DFT results

We ran r2SCAN on c-sodium thioantimonate and found that its volume is 23.0 Å³ per atom. In the lab, Na3SbS4 (P-421c) shows a volume of 23.39 Å³/atom (diffraction).
We ran PBE on CuZnAs (F-43m) (-1% biaxial strain in the (001) plane) and found that its volume is 17.4 Å³ per atom.
When hexagonal cadmium selenide (+1.5% biaxial strain in the (0001) plane) is calculated with Stillinger-Weber (force field), the volume is 28.3 Å³ per atom. Measurements on unstrained CdSe (P63mc) find a volume of 28.05 Å³/atom (diffraction).
When orthorhombic ordered Al$_{0.5}$Ga$_{0.5}$P$_{0.5}$As$_{0.5}$ (I2$_{1}$2$_{1}$2$_{1}$, No. 24) is calculated with PBEsol, the volume is 21.5 Å³ per atom.
When orthorhombic gallium niobate (GaNbO$_{4}$) (Cmmm, No. 65) is calculated with MACE-MPA-0 (machine-learned potential), the volume is 11.4 Å³ per atom. As measured, GaNbO4 (C2) has a volume of 12.59 Å³/atom (diffraction).
We ran r2SCAN on hexagonal Sc$_{3}$Hf (P$\bar{6}$m2, No. 187) and found that its volume is 24.1 Å³ per atom.
When tetragonal VTiO$_{4}$ (I$\bar{4}$m2, No. 119) (+0.75% biaxial strain in the (110) plane) is calculated with PET-OMat-S (machine-learned potential), the volume is 11.7 Å³ per atom.
When rhombohedral Al$_{5}$Ir (R$\bar{3}$c, No. 167) is calculated with MACE-MPA-0 (machine-learned potential), the volume is 14.8 Å³ per atom.
When tetragonal Al$_{3}$CuCo (I4mm, No. 107) is calculated with PBE, the volume is 13.3 Å³ per atom.
We ran MACE-MPA-0 (machine-learned potential) on tetragonal TaSnBa$_{2}$O$_{6}$ (P4/mmm, No. 123) and found that its volume is 15.0 Å³ per atom.
When trigonal Zn$_{2}$CdMg$_{3}$S$_{6}$ (P3m1, No. 156) is calculated with MACE-MPA-0+D3(BJ) (machine-learned potential), the volume is 21.9 Å³ per atom.
When tetragonal RuTa (-1% biaxial strain in the (110) plane) is calculated with PBE, the volume is 15.9 Å³ per atom. Experimentally, unstrained RuTa (P4/mmm) has a volume of 15.79 Å³/atom (diffraction).
We ran MACE-MPA-0 (machine-learned potential) on α-germanium monotelluride and found that its volume is 28.6 Å³ per atom. As measured, GeTe (Fm-3m) has a volume of 26.81 Å³/atom (diffraction).
When tetragonal ordered Ga$_{0.5}$Al$_{0.5}$P$_{0.25}$As$_{0.75}$ (P$\bar{4}$m2, No. 115) (-1% biaxial strain in the (001) plane) is calculated with r2SCAN, the volume is 22.0 Å³ per atom.
We ran PBE on tetragonal Cu$_{2}$SiO$_{4}$ (I4$_{1}$/amd, No. 141) (+1.6% biaxial strain in the (001) plane) and found that its volume is 11.3 Å³ per atom.
We ran PET-OMat-S+D3(BJ) (machine-learned potential) on trigonal Zn$_{2}$MgO$_{3}$ (P3m1, No. 156) and found that its volume is 12.1 Å³ per atom.